| formula | space group | case | functional | remark | result | measured |
|---|---|---|---|---|---|---|
| FeAgOTe | R3m | - | GGA-PBE | not the ground state | formation energy from the elements -0.3 eV/atom | - |
| ordered Sc$_{0.5}$In$_{0.5}$N | P3m1 | - | PET-OMat-S (machine-learned potential) | - | Voigt–Reuss–Hill shear modulus 102.7 GPa; modulus of elasticity (Hill average) 258.2 GPa; C$_{11}$ 343.9 GPa; C$_{12}$ 106.0 GPa; C$_{13}$ 90.03 GPa; C$_{33}$ 334.2 GPa | - |
| Ga3TeSeS | - | isolated sheet | GGA-PBEsol | - | electron affinity (EA) 4.0 eV | - |
| CuAl$_{2}$ | P-3m1 | biaxial ε$_{∥}$ = -1%, (0001) plane | EAM (force field) | - | strain energy per atom 2.451 meV atom⁻¹; mean in-plane stress σ$_{∥}$ (positive = tensile) -2.938 GPa | - |
| ScIn$_{3}$O$_{6}$ | R-3 | R-3 ordering, 12% unlike pairs | GGA-PBE | doubtful: it includes the strain energy of another functional's geometry | formation energy from the elements -2.0 eV/atom | - |
| Li4Ti5Fe3O16 | Cm | - | PBE+U | - | max. atomic spin moment m$_{s}$ 4.270 Bohr magnetons | - |
| GaCuO$_{2}$ | P6$_{3}$/mmc | using the CuAlO$_{2}$ cell parameters | GLLB-SC | - | calculated E$_{g}$^dir 3.511 eV | unstrained GaCuO2 (Pna21): band gap 1.47 eV (powder, diffuse reflectance absorption edge) |
| Sn$_{2}$Mn$_{3}$Ti$_{3}$ | P-6m2 | [0001] axis strained uniaxially by +1% | GGA-PBE | doubtful | a-axis lattice constant 5.806 Å; c lattice constant 4.541 Å; mass density 6.838 g/cm3; mean nearest-neighbour (NN) spacing 2.789 Å; smallest first-neighbour distance of titanium 2.748 Å; longest Ti–neighbour distance in the first coordination sphere 3.058 Å | - |